DFT results

r2SCAN gives gallium vanadate(120) surface (space group #13) a surface energy of 0.9 J/m2.
r2SCAN gives ThRu2 (space group Fd-3m) (no spin) an energy of formation of -0.3 eV/atom. Experiment gives ThRu2 (Fd-3m) a formation enthalpy of -86.5 kJ/mol (give or take 0.017, by direct synthesis calorimetry).
r2SCAN predicts that Rb3ZnH5 (space group #140) has a density of 3.05 g/cm³, an energy above competing phases of 0 meV/atom and a cohesive energy of 2.02 eV/atom.
r2SCAN predicts that Sc3RhC4 (space group C2/m) has a volume of 12 Å³/atom. In experiments on it, the volume is 11.55 Å³/atom (diffraction).
diffusion Monte Carlo on cohesion (with LDA's fixed nodes, against r2SCAN+rVV10) gives antimony selenoiodide (space group #62) a correction by diffusion Monte Carlo to the cohesive energy of -0.20 eV per atom.
r2SCAN gives Cr2Ir2C (space group #166) a net moment of 0.0 μB/atom.
r2SCAN gives LiFeP (space group #129) (spin-paired calculation) a volume of 13 Å³/atom.
r2SCAN predicts that Sm3Co2Ge3 (space group #63) (remark: 4f moments left out) has a largest atomic moment of 1.43 μB, a magnetisation of 0.00 T, a size of the spin polarisation at Fermi level of 0.00 % and a lead of parallel spins over the best other order of -9 meV per magnetic atom.